Simulation summary

In3Ga3SSe5 (Cm), +1.5% biaxial strain in the (001) plane / HSE06+D3(BJ) / mean atomic volume: 26 Å3/atom
monoclinic MgCu<sub>2</sub>SiTe<sub>3</sub>Se (Cm) / PBEsol+U / mean atomic volume: 26 Å3/atom
cubic CoS (cobaltous sulfide) (F-43m) / HSE06 / mean atomic volume: 15 Å3/atom; vs measured: CoS (P63/mmc): volume = 12.66 Å³/atom (diffraction)
ε-indium(II) selenide, +0.5% uniaxial strain along [11-20] / HSE06+D3 / mean atomic volume: 30 Å3/atom
Ga5Al2SbAs6 (R3m) / GFN1-xTB (tight binding) / mean atomic volume: 24 Å3/atom
CuAu2 (C2/m) / EAM (force field) / mean atomic volume: 15 Å3/atom
As1 Cu3 K1 P1 Rb2 (R3m) / PBEsol / mean atomic volume: 25 Å3/atom
tetragonal Fe<sub>3</sub>Ir<sub>4</sub>Ga (P4/mmm) / HSE06 / mean atomic volume: 14 Å3/atom
Ti6IrBi (Pm-3), +0.5% biaxial strain in the (001) plane / PBEsol / mean atomic volume: 17 Å3/atom
rubidium potassium sodium phosphide (RbK3Na2P2) (P3m1) / r²SCAN+SOC / mean atomic volume: 31 Å3/atom
monoclinic ScSb<sub>3</sub>Se<sub>4</sub>Te<sub>2</sub> (Pm) / r²SCAN+D3(BJ) / mean atomic volume: 28 Å3/atom
tetragonal Cs<sub>2</sub>TaOBrCl<sub>4</sub> (I4mm) / OFR2 / mean atomic volume: 30 Å3/atom